MnV2O5 [Cmcm], gap: HSE06, wavelength: 193, period: 100, width: 30, height: 200 by r2SCAN+U with the gap of HSE06, with independent particles -> film's refractive index n at 193 nm 2.24, film's extinction coefficient k at 193 nm 1.02
CuSiON [Cmce] by HSE06 -> lattice thermal conductivity along a at 300 K by the Boltzmann equation in HSE06 38.51 W/(m K), lattice thermal conductivity along b at 300 K by the Boltzmann equation in HSE06 25.02 W/(m K), lattice thermal conductivity along c at 300 K by the Boltzmann equation in HSE06 36.79 W/(m K), free path beyond which half of the heat is carried at 300 K by the Boltzmann equation in HSE06 64.4 nm, mean lattice thermal conductivity with one isotope of each element at 300 K by the Boltzmann equation in HSE06 34.36 W/(m K), share of the heat-carrying phonons' scattering that is by four-phonon collisions at 300 K by the Boltzmann equation in HSE06 9.1 %
TmMgGa(21-31) surface [P-62m] by r2SCAN -> surface energy 1.33 J/m²
Ti2GeSi [P21/m] by r2SCAN -> formation energy -0.71 eV per atom
Tm2CdIn5 [P4/mmm], spin-orbit: if heavy by r2SCAN -> resistivity at 300 K of a square wire 8 nm wide in r2SCAN, with any correction for spin-orbit coupling 29.3 μΩ cm
SbTe2Se6 [P-31m] by r2SCAN+rVV10 -> bulk modulus 31 GPa
ZnAlAsS [R3m] by PBEsol, with the gap widened to HSE06's -> electronic permittivity with the gap widened to HSE06's 6.6, static permittivity with the gap widened to HSE06's 9.7
2H delafossite cuprous chromite by Boltzmann equation in r2SCAN+U -> share of the lattice thermal conductivity that is tunnelling between modes at 300 K by the Boltzmann equation in r2SCAN+U 0.00 %, mean width of the phonons, as a share of their frequency, in r2SCAN+U at 300 K 0.7 %
BaSr2MgSi2O8 [P-3m1] by ensemble Monte Carlo (on r2SCAN's valleys corrected by HSE06) -> mean velocity of electrons over their first 50 nm at 300 kV/cm 1.006 10⁷ cm/s, drift velocity of electrons at 300 kV/cm 1.03 10⁷ cm/s
Y3VO6 [R-3] by HSE06 -> calculated least direct gap 3.11 eV
tricalcium uranate (Ca3UO6) [R-3] by HSE06 -> calculated least direct gap 4.17 eV, calculated band gap with spin-orbit coupling 3.81 eV
orthorhombic inverse perovskite Sr3SiO by r2SCAN -> formation energy -1.49 eV per atom
HoAu3Ga7(10-10) surface [R-3c] by r2SCAN+rVV10 -> surface energy 1.21 J/m²
Ag3Al(0001) surface [R3] by r2SCAN -> surface energy 1.07 J/m²
CaPtO3 [Cmcm] by HSE06 -> calculated least direct gap 3.22 eV
La6MoO12 [R-3] by r2SCAN+rVV10 -> formation energy -3.50 eV per atom
BaIrIn6 [Immm] by r2SCAN -> density 7.79 g/cm³, energy above competing phases 68 meV/atom, cohesive energy 3.31 eV/atom, states at Fermi level 0.48 per eV per atom
Pt2Au [P-3m1], (10-10) surface by r2SCAN -> surface energy 1.49 J/m²
Sc4In2O9 [P-3c1] by r2SCANh -> formation energy -3.17 eV per atom
strontium thioaluminate (SrAl2S4) [Cccm] by r2SCAN+rVV10 -> bulk modulus 43 GPa
In2AsP [P-4m2] by r2SCAN -> density 5.15 g/cm³, energy above competing phases 6 meV/atom, cohesive energy 3.14 eV/atom
NbCoRu2 [Amm2] by r2SCAN -> net magnetic moment 0.00 μB per atom
PbAs2O6 [P-31m] by r2SCAN -> bulk modulus 130 GPa
silver tellurite (Ag2TeO3) [P21/c], wavelength: 355, thickness: 2000, diameter: 50, bias: 3, gap: HSE06, bands: semilocal, electron mobility: 40 by a device simulation on DFT inputs (remark: with an input set by hand) -> mobility of electrons in the photodiode 40.0 cm²/(V s)
palmierite-type Ba3Nb2O8 [R-3m] by r2SCAN -> density 5.32 g/cm³, energy above competing phases 24 meV/atom, cohesive energy 6.37 eV/atom
Ta7W5 [P4/mmm] by r2SCAN with the coupling to phonons -> Sommerfeld coefficient γ in r2SCAN 38.61 mJ/(mol K²)
Ba2InSbTe5 [Pnma] by r2SCAN+rVV10 -> volume 36.2 Å³ per atom [experimental value: volume 35.34 Å³/atom (153 K, diffraction)]
BaZnOTe [P3m1] by evGW0 -> calculated band gap 3.46 eV
Sc6As3Se2 [C2/m], spin-orbit: if heavy by phonons alone in r2SCAN, at 300 K -> phonon-limited resistivity at 300 K in r2SCAN, with any correction for spin-orbit coupling 34.79 μΩ cm, mean free path of electrons at 300 K in r2SCAN, with any correction for spin-orbit coupling 6.7 nm
Magnéli phase V6O11 by r2SCAN -> volume 10.0 Å³ per atom [experimental value: volume 10.00 Å³/atom (diffraction)]
olivine-type sodium lutetium germanate by r2SCAN0 -> formation energy -2.71 eV per atom
L10 MnGa by r2SCAN -> formation energy -0.23 eV per atom